[PBEsol] CuRu4 in Immm, ε_biax = +2.4% in the (001) plane: volume = 13.5 Å³/atom
[LDA] NbCrMo6 in P4/mmm: density of states within about 0.2 eV of the Fermi level = 0.609 states/eV per atom
[LDA] CoPdAs in F-43m: bulk modulus = 192 GPa
[LDA] ordered Mg0.5Hg0.5Se in C2/m: volume = 21.7 Å³/atom
[HISS+SOC] GaPt3Y4 in Pmm2, ε_biax = -2% in the (001) plane: volume = 22.1 Å³/atom
[HSEsol] ZrHfSiO6 in P3m1, lattice parameters set to HfZrTiO6 values: calculated smallest direct gap = 3.843 eV
[HSE06] TlHBr2 in I4/mcm, +3% [110]/[001] shear strain: calculated smallest direct gap = 3.455 eV, hole mass (harmonic mean over directions) = 0.606 m_e, energy relative to the unstrained cell = 0.408 meV/atom, shear stress = 0.143 GPa
[PET-OMat-S (machine-learned potential)] AlNiRu2 in P4/mmm: shear modulus (Hill average) = 98.16 GPa, Young's modulus (Hill average) = 256.8 GPa, elastic constant C11 = 410.1 GPa, elastic constant C12 = 85.58 GPa, elastic constant C13 = 186.7 GPa, elastic constant C33 = 272.6 GPa
[optB88-vdW] ordered Hf0.2Ti0.8C in R-3m (remark: doubtful: it includes the strain energy of another functional's geometry): formation energy = -1.03 eV/atom
[bond-order (force field)] SC16 GaAs, +1% uniaxial deformation along [110]: energy relative to the unstrained cell = -49.98 meV/atom, uniaxial stress, positive in tension = 1.916 GPa
[HSE06] triclinic Mo2Ag2O7, ε_biax = +1% in the (100) plane: calculated smallest direct gap = 3.488 eV, energy relative to the unstrained cell = 0.428 meV/atom, mean in-plane stress, positive in tension = 0.449 GPa [observed: unstrained Mo2Ag2O7 (P-1): smallest direct gap = 2.71 eV (diffuse reflectance)]
[TASK] AlAgS2 in R3m: onset of strong absorption (10 per μm) = 3.897 eV, reflectance at 589 nm = 18.43 %, refractive index at 589 nm = 2.505, extinction coefficient at 589 nm = 0.000, refractive index at 193 nm = 2.630, extinction coefficient at 193 nm = 1.160 [observed: AlAgS2 (chalcopyrite, I-42d): refractive index = 2.3]
[HISS] Cu4Al3 in C2/m (remark: doubtful: it includes the strain energy of another functional's geometry): energy relative to the Immm structure = 23.18 meV/atom
[r²SCAN] AgTi in P4/mmm: density of states within about 0.2 eV of the Fermi level = 1.224 states/eV per atom, mean Fermi velocity = 3.920 10⁵ m/s, elastic constant C11 = 127.8 GPa, elastic constant C12 = 134.7 GPa, elastic constant C13 = 98.12 GPa, elastic constant C33 = 179.4 GPa
[PET-OMat-S (machine-learned potential)] InLi6Ba2 in P-3m1, -3% uniaxial deformation along [0001]: energy relative to the unstrained cell = 1.478 meV/atom, uniaxial stress, positive in tension = -0.523 GPa
[PBEsol] FeCo6Ga3 in P21/m, -1.5% uniaxial strain along [100]: calculated band gap = 0.00 eV
[r²SCAN] PdPtCoSi3 in P4mm, at 5 gigapascals: density of states within about 0.2 eV of the Fermi level = 0.454 states/eV per atom
[PET-OMat-S (machine-learned potential)] Sc2NiS4 in Fd-3m (remark: not the ground state): shear modulus (Hill average) = 17.87 GPa, Young's modulus (Hill average) = 49.18 GPa, elastic constant C11 = 88.32 GPa, elastic constant C12 = 55.26 GPa, elastic constant C44 = 18.82 GPa, Poisson's ratio (Hill average) = 0.376
[DD-r2SCANH] Cu2O in Fd-3m: calculated smallest direct gap = 4.056 eV [observed: Cu2O (cubic, Pn-3m): band gap = 2.17 eV (298 K)]
[r2SCAN+rVV10] Mo3Se2S2Te2 in Cm, at 4.5 GPa: calculated band gap = 0.54 eV
[PBEsol] InNi2Cu2Sc in P-4m2: formation energy = -0.35 eV/atom
[PBEsol] double perovskite WCdBa2O6: density = 7.653 g/cm³, mean distance to the nearest neighbour = 2.160 Å, lattice constant a = 8.334 Å, mean distance from the Cd site to its 6 nearest neighbours = 2.245 Å
[r2SCAN+D3(BJ)] HfSnS2Se2 in Cm: density of states within about 0.2 eV of the Fermi level = 0.081 states/eV per atom
[r²SCAN] AgTeS2 in Pmn2_1: longest distance from Te to its first shell of neighbours = 2.378 Å
[MACE-MPA-0 (machine-learned potential)] ZrAl2CaO6 in P4/mmm: formation energy = -3.03 eV/atom
[PBEsol+U] TiZnBr6 in Fm-3m: electron effective mass = 0.37 m_e
[PET-MAD-S 1.6 (machine-learned potential)] MgRuIn in Amm2, -2.4% biaxial strain in the (001) plane: volume = 16.5 Å³/atom
[evGW0@r2SCAN] Cl in Cmce: calculated band gap = 5.86 eV
[PBEsol] MnB4 in Immm, ε_biax = -2.4% in the (100) plane: density of states within about 0.2 eV of the Fermi level = 0.156 states/eV per atom, spin polarisation near the Fermi level = -24.52 %, largest spin moment on one atom = 0.504 μB, energy relative to the unstrained cell = 21.23 meV/atom, mean in-plane stress, positive in tension = -20.35 GPa
[HSE06] CaZnCdWO6 in R3: density = 6.530 g/cm³, mean distance to the nearest neighbour = 1.974 Å, lattice constant a = 5.456 Å, lattice constant c = 14.73 Å, mean distance from the W site to its 6 nearest neighbours = 1.934 Å
[OFR2] V3Ta5 in P4/mmm, -1% biaxial strain in the (001) plane: density of states within about 0.2 eV of the Fermi level = 1.619 states/eV per atom
[r2SCAN+rVV10] Ge2ZrF8 in C2/m, +0.5% uniaxial deformation along [010]: longest distance from Zr to its first shell of neighbours = 2.036 Å, mean transverse strain = -0.037 %